## stannite Cu₂ZnSiTe₄ (I4̄2m, #121)
HSE06 results
theoretical smallest direct gap: 1.15 eV
theoretical band gap including spin-orbit coupling: 0.81 eV
measured: band gap = 1.47 eV (stannite, 300 K, direct)

## zircon-type ZrSiO₄
r²SCAN0 results
theoretical smallest direct gap: 8.03 eV
theoretical band gap including spin-orbit coupling: 7.73 eV
mass per unit volume: 4.71 g/cc
measured: band gap = 7.1 eV (estimate from synchrotron-excited luminescence spectra), density = 4.6 g/cm³ (zircon, 298 K)

## AgCd2GaO4 (I-42m)
HSE06 results
theoretical smallest direct gap: 1.26 eV
theoretical band gap including spin-orbit coupling: 1.06 eV

## HgBeS₂ (I4̄2d, #122)
HSE06 results
theoretical smallest direct gap: 2.53 eV
theoretical band gap including spin-orbit coupling: 2.52 eV
mass per unit volume: 5.94 g/cc
formation energy with respect to competing phases: 39 meV per atom

## ZrNI (R-3m)
HSE06 results
theoretical smallest direct gap: 2.72 eV
theoretical band gap including spin-orbit coupling: 1.03 eV

## Mg₄VO₅ (I4/m, #87)
HSE06 results
theoretical smallest direct gap: 3.33 eV

## Na₃AlSe₃ (P2₁/c, #14)
HSE06 results
theoretical smallest direct gap: 3.68 eV

## Nb₃Sb₂Te₅ (P4₂/mnm, #136)
HSE06 results
theoretical smallest direct gap: 1.46 eV
theoretical band gap including spin-orbit coupling: 1.17 eV

## HoGG garnet
HSE06 results
remark: 4f levels left out
theoretical smallest direct gap: 5.31 eV

## dizinc titanate (C2/m, #12)
HSE06 results
theoretical smallest direct gap: 4.02 eV
mass per unit volume: 4.95 g/cc
formation energy with respect to competing phases: 79 meV per atom
measured: Zn2TiO4 (cubic inverse spinel, Fd-3m): optical gap = 3.44 eV (direct Tauc plot, phase assigned within multiphase powder, diffuse reflectance Tauc plot); Zn2TiO4 (spinel, Fd-3m): density = 5.12 g/cm³

## Ca2VO3 (P-3m1)
HSE06 results
theoretical smallest direct gap: 3.15 eV
mass per unit volume: 4.04 g/cc
formation energy with respect to competing phases: 19 meV per atom

## dirubidium pentafluoroaluminate (Pnma, #62)
HSE06 results
theoretical smallest direct gap: 9.06 eV

## Rb₂SiS₃ (C2/m, #12)
r²SCAN results
theoretical smallest direct gap: 3.32 eV

## Na3TcN3 (P21/c)
HSE06 results
theoretical smallest direct gap: 2.52 eV

## indium(II) selenide (P3̄m1, #164)
HSE06 results
theoretical smallest direct gap: 0.99 eV
theoretical band gap including spin-orbit coupling: 0.96 eV
measured: InSe (rhombohedral, R3m): smallest direct gap = 1.35 eV; InSe (γ, R3m): band gap = 1.29 eV

## Ti₃W₂O₁₂ (Pbcn, #60)
HSE06 results
theoretical smallest direct gap: 3.87 eV
theoretical band gap including spin-orbit coupling: 3.75 eV
mass per unit volume: 4.18 g/cc
formation energy with respect to competing phases: 77 meV per atom